Relaxed structures from a DFT study of W on Zn's site in ZnSe (F-43m)

They can include metastable forms and reference structures, such as a clean host or a free molecule. Learned potentials proposed many of the starting structures, and made any amorphous part.

A periodic cell (Se27WZn26, charge +1, net moment 3 μB), relaxed in DD-RSH-CAM:
54
Lattice="-8.4998 0 8.4998 0 8.4998 8.4998 -8.4998 8.4998 0" pbc="T T T"
Zn -5.653 5.672 0.029
Zn -5.664 2.847 2.826
Zn -2.816 5.621 2.816
Zn -2.859 0.046 2.865
Zn -8.463 5.667 2.858
Zn -5.582 8.405 2.921
Zn -8.507 11.341 2.872
Se -4.245 4.235 4.252
Se -7.077 7.061 4.293
Se -9.909 9.91 4.27
Zn -5.639 0.048 5.636
Zn -0.028 5.67 5.648
Zn -2.925 8.405 5.569
Zn -2.827 2.848 5.676
Zn -5.673 5.62 5.689
Zn -11.327 5.681 5.673
Zn -8.497 8.501 5.688
Zn -5.679 11.331 5.676
Se -7.096 4.205 7.103
Se -9.912 7.074 7.09
Se -4.273 7.063 7.087
Se -12.735 9.912 7.09
Se -7.084 9.919 7.09
Se -9.907 12.761 7.094
W -8.521 0.12 8.481
Zn -8.499 5.666 8.498
Zn -2.843 5.67 8.481
Zn -11.317 8.502 8.5
Zn -5.681 8.502 8.498
Zn -14.133 11.337 8.5
Zn -8.498 11.341 8.5
Zn -2.879 11.356 8.504
Se -9.897 4.205 9.899
Se -12.716 7.062 9.919
Se -7.085 7.075 9.909
Se -9.913 9.919 9.91
Se -4.259 9.912 9.911
Se -12.742 12.757 9.924
Se -7.086 12.758 9.911
Se -9.889 15.623 9.909
Se -15.494 9.852 10.012
Zn -5.674 5.678 11.324
Zn -8.5 8.503 11.308
Zn -11.323 11.33 11.319
Se -9.914 7.065 12.713
Se -12.754 9.942 12.746
Se -7.085 9.912 12.729
Se -9.928 12.762 12.737
Se -12.751 15.584 12.749
Se -15.575 12.758 12.757
Zn -8.484 11.357 14.113
Se -10.029 9.892 15.461
Se -12.764 12.765 15.571
Se -15.599 15.626 15.602
